With DFT-LDA, we obtain for K₂LiVS₄ [Fddd, #70] a computed band gap of 1.33 eV.

Calculations on Li₂CdZnP₂ [R3m, #160] (biaxially strained by +2% in the (0001) plane, cell otherwise fixed) with WC yield a computed smallest direct gap of 0.796 eV.

Calculations on FeVO4 [Cmcm] (on the lattice of FePO4) with DFT (PBE) yield a net magnetic moment of 0.75 μB/atom.

Calculations on Pb₃ZrSn₂O₉ [P3̄m1, #164] with DFT (PBE) yield a formation energy of -1.74 eV/atom.

Calculations on TiYO3 [P3m1] (at 10 GPa) with DFT (PBE) yield a density of states within about 0.2 eV of the Fermi level of 0.383 states/eV per atom, a spin polarisation near the Fermi level of 95.35 % and a largest spin moment on one atom of 0.863 μB. In experiments on TiYO3 (Pnma), the ordered moment is 0.753 μB (for Ti, the component along the 7.6 Å axis, at 2 K, by neutron diffraction, on a powder).

With DFT (PBE), we obtain for Co (cobalt) [Fm3̄m, #225] a density of 9.020 g/cm³, a mean distance to the nearest neighbour of 2.485 Å, a lattice constant a of 3.514 Å and a shortest distance from Co to another atom of 2.485 Å. In the lab, Co (Fm-3m) shows a density of 8.8 g/cm³ (fcc, 298 K) and a = 3.561 Å (cubic).

Calculations on ordered In₀.₅Ga₀.₅As [P3m1, #156] with PBE+D3(BJ) yield a formation energy of -0.21 eV/atom.

With DFT (PBEsol), we obtain for RuCuCo [P3m1, #156] a density of states within about 0.4 eV of the Fermi level of 1.094 states/eV per atom and a largest spin moment on one atom of 1.504 μB.

Calculations on MnFe2Ga [I4/mmm] (+0.75% biaxial strain in the (001) plane) with DFT (PBEsol) yield a density of states within about 0.4 eV of the Fermi level of 0.854 states/eV per atom, a largest spin moment on one atom of 2.290 μB, an energy relative to the unstrained cell of 1.277 meV/atom and a mean in-plane stress, positive in tension of 2.534 GPa.

With DFT (PBE), we obtain for AgNiO₄ [Amm2, #38] a formation energy of -0.02 eV/atom.

With DFT (PBEsol), we obtain for OsRu3As8 [C2/m] a formation energy of -0.38 eV/atom.

With DFT (PBE), we obtain for zabuyelite (Li2CO3) [C2/c] (-0.75% biaxial strain in the (100) plane) a mean electron effective mass of 1.86 m_e.

Calculations on Sr₂HfTiO₆ [Amm2, #38] (uniaxial strain ε = -1.2% along [100]) with r2SCAN meta-GGA yield a lattice constant a of 7.865 Å, a lattice constant b of 5.729 Å, a lattice constant c of 5.764 Å, a density of 6.363 g/cm³, a mean distance to the nearest neighbour of 2.082 Å and a shortest distance from Sr to its first shell of neighbours of 2.680 Å.

With HSE06 hybrid DFT, we obtain for ordered Cd₀.₅Zn₀.₅Se [P3m1, #156] a computed smallest direct gap of 1.481 eV. When Cd0.5Zn0.5Se (alloy, F-43m) is measured, the band gap is 2.1 eV (experimental value quoted from Adachi's 2009 compilation).

With MEAM (force field), we obtain for hcp yttrium (under 4.5 GPa pressure) a volume of 30.5 Å³/atom. When Y (P63/mmc) at ambient pressure is measured, the volume is 33.79 Å³/atom (diffraction).

With PBE+D3(BJ), we obtain for Mo₂V₂S₅Se₃ [P3m1, #156] (uniaxial strain ε = -0.8% along [11̄00]) a lattice constant a of 3.176 Å, a lattice constant c of 24.27 Å, a density of 5.384 g/cm³, a mean distance to the nearest neighbour of 2.395 Å, a shortest distance from Mo to its first shell of neighbours of 2.391 Å and a longest distance from Mo to its first shell of neighbours of 2.523 Å.